DFT results

| formula | space group | case | method | result | expt. |
|---|---|---|---|---|---|
| BaPbAl₄O₈ | P2₁, No. 4 | - | DD-RSH-CAM with spin-orbit coupling | calculated excess of the least direct gap over the band gap by DD-RSH-CAM 0.10 eV | - |
| PtSiP₄ | P2₁/c, No. 14 | - | r2SCAN | magnetic moment 0.0 μB per atom | - |
| zinc-blende InSb | - | temperature: 300 | Boltzmann equation in r2SCAN+rVV10 | mean lattice thermal conductivity at 300 K by the Boltzmann equation in r2SCAN 15.72 W/(m K); lattice thermal conductivity in its worst direction at 300 K by the Boltzmann equation in r2SCAN 15.72 W/(m K); ratio of the best direction's lattice thermal conductivity to the worst's at 300 K by the Boltzmann equation in r2SCAN 1.00; mean width of the phonons, as a share of their frequency, in r2SCAN with dispersion forces at 300 K 1.0 %; share of the lattice thermal conductivity that is tunnelling between modes at 300 K by the Boltzmann equation in r2SCAN 0.77 % | thermal conductivity = 0.18 W/(cm K) (300 K) |
| AlN | Fm-3m | - | r2SCANh | formation energy -1.5 eV per atom | AlN (P63mc): formation enthalpy = -318 kJ/mol, or -1.65 eV/atom (298 K, Kubaschewski thermochemical tables) |
| AgCuAl₂Te₄ | I-4, No. 82 | - | r2SCAN+rVV10 | change of the mean refractive index with pressure -0.49 10⁻³ per GPa; largest stress-optic coefficient 53.3 per TPa; largest acousto-optic figure of merit for longitudinal sound 20.60 10⁻¹⁵ s³/kg; largest Brillouin figure n⁷p²/ρv 227.3 10⁻⁹ m² s/kg | - |
| NaPd₂Te₃ | R3m, No. 160 | - | r2SCAN | density 6.93 g/cm³; energy above competing phases 54 meV/atom; cohesive energy 3.18 eV/atom; states at Fermi level 0.54 per eV per atom | - |
| orthorhombic SrCuO₂ | - | - | HSE06 | highest vibration at Γ, without the longitudinal shift, in HSE06 576 cm⁻¹; scattering efficiency of the strongest Raman line above 50 cm⁻¹ in HSE06 98.9 10⁻⁹ per cm and steradian; scattering efficiency of all the Raman lines above 50 cm⁻¹, longitudinal ones aside, in HSE06 276.9 10⁻⁹ per cm and steradian; share of the strongest Raman line in the spectrum's area, in HSE06 36 % | highest zone-centre phonon = 580 cm⁻¹ (single crystal, polarized far-infrared reflectivity fit) |
| LiCuSc₂O₂Se₂ | P-4m2, No. 115 | - | HSEsol | formation energy -2.3 eV per atom | - |
| ZnAlNOF6 | P3 | - | HSE06+D3 | magnetic moment 0.0 μB per atom | - |
| MnPdPt₂O₆ | P2/m, No. 10 | - | r2SCAN+U | bulk modulus 176 GPa | - |
| CsRbMgGeTe₄ | C2, No. 5 | - | r2SCAN+rVV10 | calculated band gap 1.4 eV | - |
| V₂GeC MAX phase | - | wavelength: 1000, thickness: 10 | r2SCAN, from the optical spectrum | plasma energy of the free electrons 4.16 eV | - |
| ReF4 | I4/mmm | - | optB86b-vdW | largest atomic moment 1.26 μB; magnetisation 0.00 T; lead of parallel spins over the best other order -168 meV per magnetic atom | - |
| LaMg₂SbO₆ | R3, No. 146 | temperature: 300, grain: 20 | Boltzmann equation in PET-MAD, on a structure that the potential relaxed and DFT didn't | mean lattice thermal conductivity at 300 K by the Boltzmann equation in a learned potential 4.51 W/(m K); lattice thermal conductivity in its best direction at 300 K by the Boltzmann equation in a learned potential 4.81 W/(m K); lattice thermal conductivity in its worst direction at 300 K by the Boltzmann equation in a learned potential 3.92 W/(m K); ratio of the best direction's lattice thermal conductivity to the worst's at 300 K by the Boltzmann equation in a learned potential 1.23; mean lattice thermal conductivity with one isotope of each element at 300 K by the Boltzmann equation in a learned potential 4.53 W/(m K); mean width of the phonons, as a share of their frequency, at 300 K by the Boltzmann equation in a learned potential 1.96 % | - |
| Au₅HgSi | P4/mmm, No. 123 | - | r2SCAN | shear modulus 19 GPa; Young's modulus 55 GPa | - |
| LiZr₂Rh₂CuPbSn | R3m, No. 160 | temperature: 300 | r2SCAN+rVV10 | lattice thermal conductivity along c at 300 K by the Boltzmann equation in r2SCAN 1.29 W/(m K) | - |
| NaBa₂InTe₃ | R3m, No. 160 | - | r2SCAN | density 4.66 g/cm³; energy above competing phases 89 meV/atom; cohesive energy 3.49 eV/atom | - |
| Be₂AlF₇ | R-3, No. 148 | - | a fit to the RPA's screening (on r2SCAN's bands) | inverse range of the screening 1.46 Å⁻¹ | - |
| Mg₃H₄O (0001) | P-3m1, No. 164 | - | r2SCAN+rVV10 | surface energy 0.1 J/m² | - |
| Fe₅AlSi₄ (112) | P4/mmm, No. 123 | non-spin-polarized | r2SCAN | surface energy 2.6 J/m² | - |
| MgGe₄Se₂ | R-3m, No. 166 | - | r2SCAN+rVV10 | volume 23 Å³ per atom | - |
| Rb2Pb2O3 | I213 | temperature: 300 | Boltzmann equation in PET-MAD, on a structure that the potential relaxed and DFT didn't | mean lattice thermal conductivity at 300 K by the Boltzmann equation in a learned potential 0.83 W/(m K); lattice thermal conductivity in its best direction at 300 K by the Boltzmann equation in a learned potential 0.83 W/(m K); lattice thermal conductivity in its worst direction at 300 K by the Boltzmann equation in a learned potential 0.83 W/(m K); ratio of the best direction's lattice thermal conductivity to the worst's at 300 K by the Boltzmann equation in a learned potential 1.00; mean lattice thermal conductivity with one isotope of each element at 300 K by the Boltzmann equation in a learned potential 0.83 W/(m K); mean width of the phonons, as a share of their frequency, at 300 K by the Boltzmann equation in a learned potential 7.27 % | - |
| B8 MgTe (20-23) | - | - | r2SCAN+rVV10 | surface energy 0.6 J/m² | - |
| Ca₂Ga₂O₅ | Ima2, No. 46 | - | r2SCAN | volume 12 Å³ per atom | - |
| Ga₈Te₇Se₅ | P1, No. 1 | - | r2SCAN+rVV10 | bulk modulus 32 GPa | - |
| YCuTe2 | P3m1 | temperature: 900, bands: hse06, carriers: holes, doping: 19 | phonons at Γ and the response to a field (r2SCAN) | static permittivity, as AMSET was given it 16.8; polar phonon's effective energy 21 meV | - |
| ZnTiO₃ | Ima2, No. 46 | - | HSE06 | calculated band gap 3.4 eV | ZnTiO3 (R-3): band gap = 3.06 eV |
| CaTeO₃ | Pnma, No. 62 | temperature: 300, mass of: Ca, mass: 200.0 | Boltzmann equation in r2SCAN, with Ca's mass set to 200 | mean lattice thermal conductivity at 300 K by the Boltzmann equation in r2SCAN, with one element's mass changed 4.63 W/(m K); lattice thermal conductivity in its best direction at 300 K by the Boltzmann equation in r2SCAN, with one element's mass changed 4.99 W/(m K); lattice thermal conductivity in its worst direction at 300 K by the Boltzmann equation in r2SCAN, with one element's mass changed 3.93 W/(m K); ratio of the best direction's lattice thermal conductivity to the worst's at 300 K by the Boltzmann equation in r2SCAN, with one element's mass changed 1.27; mean lattice thermal conductivity with one isotope of each element at 300 K by the Boltzmann equation in r2SCAN, with one element's mass changed 4.73 W/(m K); mean width of the phonons, as a share of their frequency, at 300 K by the Boltzmann equation in r2SCAN, with one element's mass changed 2.45 % | - |
| Zn2Sn2AsP3 | C2 | - | r2SCAN | lattice thermal conductivity in its best direction at 300 K by the Boltzmann equation in r2SCAN 27.05 W/(m K) | - |
| TlYTe₂ (10-14) | R-3m, No. 166 | - | r2SCAN+rVV10 | surface energy 0.4 J/m² | - |
| Cu₂BeGeS₄ | I-4, No. 82 | temperature: 300, grain: 20, mass of: Cu, mass: 6.9 | Boltzmann equation in PET-MAD, on a structure that the potential relaxed and DFT didn't, with Cu's mass set to 6.9 | share of the lattice thermal conductivity that is tunnelling between modes at 300 K by the Boltzmann equation in a learned potential, with one element's mass changed 0.00 %; share of the heat-carrying phonons' scattering that is by four-phonon collisions at 300 K by the Boltzmann equation in a learned potential, with one element's mass changed 10.0 %; free path beyond which half of the heat is carried at 300 K by the Boltzmann equation in a learned potential, with one element's mass changed 223.2 nm; lattice thermal conductivity along a at 300 K by the Boltzmann equation in a learned potential, with one element's mass changed 27.97 W/(m K); lattice thermal conductivity along b at 300 K by the Boltzmann equation in a learned potential, with one element's mass changed 27.97 W/(m K); lattice thermal conductivity along c at 300 K by the Boltzmann equation in a learned potential, with one element's mass changed 26.76 W/(m K) | - |
| MgTi₄O₃ (01-18) | R-3m, No. 166 | - | r2SCAN | work function 3.1 eV | - |